DFT results

| crystal | space group | system | functional | remark | result | measured |
|---|---|---|---|---|---|---|
| Al$_{2}$CTa$_{3}$ | P4$_{1}$32, cubic | (1 1 0)-oriented surface | r²SCAN | - | surface formation energy 2.51 J m-2 | - |
| Ba$_{8}$BrP$_{5}$ | I$\bar{4}$, tetragonal | (1 1 2)-oriented surface | r2SCAN+rVV10 | may be polar | surface formation energy 0.66 J m-2 | - |
| Fe$_{6}$Ga$_{6}$Hf | Immm, orthorhombic | - | r²SCAN | - | magnetic moment per atom 1.07 μB per atom | - |
| CaAuP | P63/mmc | - | r²SCAN | - | volume per atom 20.8 Å³ per atom | volume 20.47 Å³/atom (diffraction) |
| CsP$_{2}$Pt$_{2}$ | C2/m, monoclinic | (1 1 $\bar{1}$)-oriented surface | r²SCAN | - | surface formation energy 0.38 J m-2 | - |
| Zr3SiO | Cmcm | - | r2SCAN with the coupling to phonons | - | Sommerfeld coefficient γ (r2SCAN, SOC-corrected where applicable) 4.78 mJ/(mol K²) | - |
| Ba$_{8}$GaIn$_{2}$ | P$\bar{1}$, triclinic | - | r²SCAN | - | maximum on-site magnetic moment 0.26 μB; μ$_{0M}$ 0.02 T; absolute spin polarisation at the Fermi level 99 %; energy gain of the FM state over the most stable alternative spin configuration 9 meV per magnetic atom | - |
| strontium orthoborate | R$\bar{3}$c, rhombohedral | - | HSE06 | - | formation energy per atom -2.95 eV/atom | - |
| MgCdTe2 | P-4m2 | ion: Mg, by: vacancy, directions: 1 | a learned potential (on structures that it relaxed and DFT didn't) | - | E$_{m}$(V_Mg) along the lowest-barrier path (MLIP) 1.00 eV | - |
| Cu$_{2}$KNbSe$_{4}$ | Ama2, orthorhombic | - | DD-RSH-CAM with spin-orbit coupling | - | calculated E$_{g}$^dir − E$_{g}$ (DD-RSH-CAM) 0.05 eV | - |
| NiAuSb2 | P-3m1 | - | r²SCAN | - | formation energy per atom -0.14 eV/atom | - |
| Sn5Te6 | C2/m | - | HSE06 | - | volume per atom 32.6 Å³ per atom | - |